| Formula | Symmetry | Case | measured | Method | Calculated direct gap E_g,dir [eV] |
|---|---|---|---|---|---|
| La2O2Se | P-3m1 | under uniaxial strain of +2% in the [0001] direction | - | PBE | 2.431 |
| ordered Sn0.5Ge0.5O2 | Cmmm | - | - | HSEsol | 2.744 |
| InGaN2 | R3m | +2.25% biaxial strain in the (0001) plane | In0.5Ga0.5N (alloy, wurtzite, P63mc): band gap = 1.75 eV (film, 295 K, optical absorption) | HSE06@PBE | 1.014 |
| HfZrTi2S8 | Pm | - | - | GW (G0W0 from PBE) | 1.309 |
| InAl3P4 | Pm | at 1 GPa | - | PBE+D4 | 1.821 |
| LiInPCl | R3m | - | - | GW (G0W0 from PBE) | 2.250 |
| ordered Ga1.5Al0.5O3 | Cm | under uniaxial strain of -1.2% in the [010] direction | Ga1.5Al0.5O3 (alloy, monoclinic beta, C2/m): band gap = 5.15 eV (film, XPS energy loss onset) | GLLB-SC | 4.983 |
| Ga2AlP3 | P3m1 | under uniaxial strain of +2.4% in the [1-100] direction | - | PBEsol | 1.632 |
| GaAl2N3 | Immm | (001) biaxial strain, ε = -2% | GaAl2N3 (alloy, P63mc): band gap = 4.87 eV (film, optical transmittance and reflectance) | HSE06@PBE | 3.884 |
| ordered Hf0.75Zr0.25O2 | Amm2 | under uniaxial strain of -2% in the [001] direction | - | HSE06@PBE | 6.327 |
| Al2PAs | R3m | -0.5% biaxial strain in the (0001) plane | - | PBEsol | 2.104 |
| WSSe | - | atomically thin sheet | - | HSE06 | 2.174 |
| ordered Sc0.6Al0.4N | R-3m | under uniaxial strain of -1% in the [0001] direction | - | PBE | 1.324 |
| HfF2I2 | Cmmm | under uniaxial strain of +1.6% in the [100] direction | - | HSE06@PBE | 2.956 |
| ordered In0.5Al0.5P | R3m | (0001) biaxial strain, ε = +2% | In0.5Al0.5P (alloy, F-43m): smallest direct gap = 2.61 eV (film, 6e+17 carriers per cm³, p-type cladding layer in laser structure, photoreflectance) | r2SCAN | 1.599 |
| Sc2GaN3 | Immm | under 5 GPa | - | PBEsol | 1.659 |